Computed values

Cu₂CdSiS₂Te₂ (space group #5) was studied in PET-OMat-S (machine-learned potential), where its formation enthalpy equals -0.3 eV/atom. Within optB88-vdW, Ba₃MgN (space group #221) is found to have an average volume per atom of 36 Å3/atom. CuBS2 (space group I-42d) (+1.5% biaxial strain in the (100) plane) was studied in DFT (PBEsol), where its theoretical minimum vertical band gap equals 1.722 eV. As measured, unstrained CuBS2 (I-42d) has a band gap of 3.61 eV (powder, UV-Vis diffuse reflectance). Within rVV10, GaAlTeS₂ (space group #36) is found to have a highest zone-center phonon frequency of the computed cell of 341.5 cm^-1. TiMo₂S₅Se (space group #156) was studied in DFT (r2SCAN) (remark: doubtful: it includes the strain energy of another functional's geometry), where its formation enthalpy equals -1.1 eV/atom. BaScAgTe₂Se (space group #63) was studied in DFT (r2SCAN), where its density equals 5.956 g/cc, its mean NN distance equals 2.827 Å, its lattice parameter along the a axis equals 4.375 Å, its lattice constant b equals 14.70 Å, its c-axis lattice parameter equals 10.83 Å and its average nearest-neighbor distance around Se (CN = 3) equals 2.721 Å. HfMoSi₂C₄ (space group #156) was studied in WC, where its DOS near EF (about ±0.2 eV) equals 0.371 states/eV per atom. SrCa3Sn2O8 (space group Pm) was studied in hybrid DFT (HSE06), where its theoretical minimum vertical band gap equals 4.505 eV. Zr₂TiSe₄Te₂ (space group #12) was studied in HSE06+D3(BJ), where its formation enthalpy equals -1.3 eV/atom. Ti₂RhCuAl₂ (space group #187) was studied in TM, where its average volume per atom equals 15 Å3/atom. Al₃PAsSb (space group #156) was studied in DFT (PBEsol), where its elastic stiffness constant C13 equals 36.55 GPa, its elastic stiffness constant C33 equals 135.0 GPa, its elastic stiffness constant C44 equals 31.63 GPa, its Poisson's ratio (Hill) equals 0.272, its Vickers hardness predicted by an empirical model equals 5.512 GPa and its longitudinal sound speed in the polycrystalline material equals 5.718 km s⁻¹. HfTaCu (space group #129) was studied in vdW-DF2, where its formation enthalpy equals 0.0 eV/atom. Within r²SCAN+D3(BJ), Ga4Br3Cl (space group Cm) (remark: doubtful: it relaxed to a cell whose proportions differ from the given one's by over 8%) is found to have an average volume per atom of 29 Å3/atom. Within hybrid DFT (HSE06), LaMoN₃ (space group #11) is found to have a highest zone-center phonon frequency of the computed cell of 973.0 cm^-1. Within hybrid DFT (HSE06), MoRh₂ (space group #71) is found to have a lowest optical phonon frequency at Γ (imaginary shown as negative) of 136.8 cm^-1. Within WC, β-magnesium silicide (+2.4% uniaxial strain along [001]) is found to have a lowest optical phonon frequency at Γ (imaginary shown as negative) of 238.0 cm^-1.